First-principles data

Q: What does r2SCAN give for δ-Pd2Al3 [P-3m1]?
A: The mean atomic volume is 16 Å3/atom.

Task: estimate the MS-PBEl result for KLiCu2Br4 [I222].
Answer: mean atomic volume 31 Å3/atom

Q: What does HSE06 give for Zr3Ni [P4/mmm]?
A: The θD^el is 313.4 K.

Q: What does HSE06 give for CaSnSeO6 [P312]?
A: The elastic constant C13 is 51.38 GPa, the elastic constant C33 is 125.4 GPa, the elastic constant C44 is 43.03 GPa, the VRH Poisson's ratio is 0.283, the polycrystalline P-wave velocity is 6.227 km/s and the vt (polycrystal) is 3.427 km/s.

Task: estimate the PET-MAD-S 1.6 (machine-learned potential) result for LiSr2CuSb2 [P-6m2].
Answer: elastic constant C44 30.18 GPa, VRH Poisson's ratio 0.195, polycrystalline P-wave velocity 4.050 km/s, vt (polycrystal) 2.493 km/s and θD^el 273.1 K

Task: estimate the rVV10 result for PdTeO3 [P21/m].
Answer: orientationally averaged effective hole mass (harmonic average) 1.821 m_e, GH 19.92 GPa, isotropic Young's modulus in the Voigt–Reuss–Hill (VRH) scheme 51.86 GPa and VRH Poisson's ratio 0.301

Task: estimate the r2SCAN+D3(BJ) result for BaSr3O8 [Immm].
Answer: direction-averaged optical dielectric constant 3.175 and directionally averaged long-wavelength refractive index 1.782

Q: What does HISS give for MgTaCo2 [P4/mmm] (+0.8% biaxial strain in the (001) plane)?
A: The magnetization M is 0.6 μ_B/atom.

Q: What does r2SCAN give for CdSnS2 [R-3m]?
A: The calculated direct band gap is 0.599 eV.

Task: estimate the HSE06 result for Ge3SiO8 [Cmmm].
Answer: calculated band gap 4.4 eV

Task: estimate the HSE06 result for CaNiLiGa [R3m].
Answer: calculated band gap 0.0 eV

Task: estimate the PET-OMat-S (machine-learned potential) result for Nb5TiCN5 [P3m1].
Answer: lowest Γ-point phonon frequency excluding acoustic modes (imaginary reported as negative) 83.01 cm⁻¹

Task: estimate the PBEsol result for Ta2Zr3VN6 [P-6m2].
Answer: lowest Γ-point phonon frequency excluding acoustic modes (imaginary reported as negative) 49.29 cm⁻¹, phonon-limited basal-plane resistivity at 300 K 62.65 μΩ cm, phonon resistivity ρph parallel to c at T = 300 K 66.87 μΩ cm, electron-phonon coupling strength λ 0.474 and electron mean free path at 300 K 3.228 nm

Task: estimate the r2SCAN result for Ca2FeO3 [Immm] (on the lattice of Sr2FeO3) (remark: doubtful).
Answer: lowest Γ-point phonon frequency excluding acoustic modes (imaginary reported as negative) -107.6 cm⁻¹

Q: What does PBEsol give for InGaS2Te [Cc]?
A: The bulk modulus K is 22 GPa.

Q: What does MACE-MPA-0+D3(BJ) (machine-learned potential) give for InGa5B2Sb8 [R3m] (-1% uniaxial strain along [11-20])?
A: The mean atomic volume is 26 Å3/atom.

Q: What does LDA give for FePdPt2 [P4/mmm] (-0.75% uniaxial strain along [110]) (remark: doubtful)?
A: The ⟨vF⟩ is 2.564 10⁵ m/s and the spin polarization near the Fermi level is -48.53 %.

Q: What does r2SCAN+D3(BJ) give for Ga4Se5S [Cm]?
A: The formation energy is -0.6 eV/atom.

Q: What does r2SCAN give for hexagonal ZrO?
A: The formation energy is -2.9 eV/atom.

Q: What does r2SCAN give for Sn3SiGe4 [Amm2]?
A: The a is 4.231 Å, the lattice parameter b is 8.464 Å, the c-axis lattice parameter is 12.03 Å, the mass density is 5.202 g/cm^3 and the mean NN distance is 2.535 Å.

Task: estimate the LDA result for Ti5Ru [Cmmm] (remark: doubtful: it includes the strain energy of another functional's geometry).
Answer: formation energy -0.2 eV/atom

Q: What does PBEsol give for Sn2PbSiO8 [Cmm2]?
A: The mean atomic volume is 11 Å3/atom.

Q: What does PBEsol+DMFT give for MnRh2Ga [Fm-3m] (+1.5% uniaxial strain along [001], other dimensions held)?
A: The maximum dynamically screened moment of a d shell in the paramagnetic state is 3.910 μ_B and the largest unscreened (instantaneous) d-shell local moment is 4.026 μ_B.

Task: estimate the r2SCAN+D3(BJ) result for CuSnS3 [R-3] (-1.5% uniaxial strain along [0001]).
Answer: density of electronic states g(E) within roughly 0.2 eV on either side of the Fermi level 0.684 states/eV per atom

Task: estimate the rev-vdW-DF2 result for Te2Se [R3m].
Answer: mean atomic volume 31 Å3/atom

Q: What does r2SCAN+D4 give for Mg2Zn4SSe2Te3 [Pm] (remark: doubtful: it includes the strain energy of another functional's geometry)?
A: The alloy formation enthalpy from the Pm parent compounds Zn6SSe2Te3 and Mg6SSe2Te3 is 18.50 meV per atom.

Q: What does HSE06 give for WGe5C6 [C222] (at 6 GPa)?
A: The density of electronic states g(E) within roughly 0.4 eV on either side of the Fermi level is 0.261 states/eV per atom.

Q: What does PBEsol give for GePb4C [Cm]?
A: The mean atomic volume is 29 Å3/atom.

Q: What does r2SCAN give for pseudobrookite-type Al2TiO5?
A: The a is 3.592 Å, the lattice parameter b is 9.347 Å, the c-axis lattice parameter is 9.671 Å, the mass density is 3.720 g/cm^3, the mean NN distance is 1.849 Å and the mean Ti–neighbor distance (6 nearest neighbors) is 1.973 Å.
As measured, Al2TiO5 (Cmcm) has a = 3.6 Å (pseudobrookite, Cmcm setting, single-crystal X-ray diffraction, on the paper's own axes) and a density of 3.73 g/cm³ (theoretical (X-ray) density).

Task: estimate the evGW@r2SCAN result for MgCuAgHfTe4 [I-4].
Answer: calculated band gap 2.0 eV

Task: estimate the r2SCAN result for Al2Se5 [I4/m] (-0.5% biaxial strain in the (001) plane).
Answer: lowest Γ-point phonon frequency excluding acoustic modes (imaginary reported as negative) 95.70 cm⁻¹, direction-averaged optical dielectric constant 8.274, directionally averaged long-wavelength refractive index 2.876 and birefringence (ne − no) -0.731

Q: What does HSE06+D3(BJ) give for ZrSn2S5Se [P3m1] (+1.6% biaxial strain in the (0001) plane)?
A: The calculated band gap is 1.5 eV.